Compound & Symmetry & System & Functional & Volume [Å³/atom] & experiment \\
\hline
Sr$_2$AuPd$_3$Ga$_4$ & P$\bar{4}$m2 & - & PET-OMat-S (machine-learned potential) & 21.0 & - \\
MgHfO$_3$ & R$\bar{3}$ & - & MACE-MPA-0 (machine-learned potential) & 11.8 & - \\
CdI2-type PdTe$_2$ & - & - & AM05 & 24.1 & volume 23.90 Å³/atom (113 K, diffraction) \\
NaMg$_3$CdP$_3$ & Pmm2 & - & mBEEF & 22.7 & - \\
HfZr$_6$In & Amm2 & under uniaxial strain of +1.6% in the [001] direction & HSE & 23.1 & - \\
CaCo$_2$Sn$_2$ & I4/mmm & - & MS0 & 19.5 & - \\
WTeO$_6$ & Cmmm & (100)-plane biaxial strain: +1.6% & r²SCAN & 15.0 & - \\
ordered MgS$_{0.25}$Se$_{0.5}$Te$_{0.25}$ & C2 & - & r²SCAN & 26.9 & - \\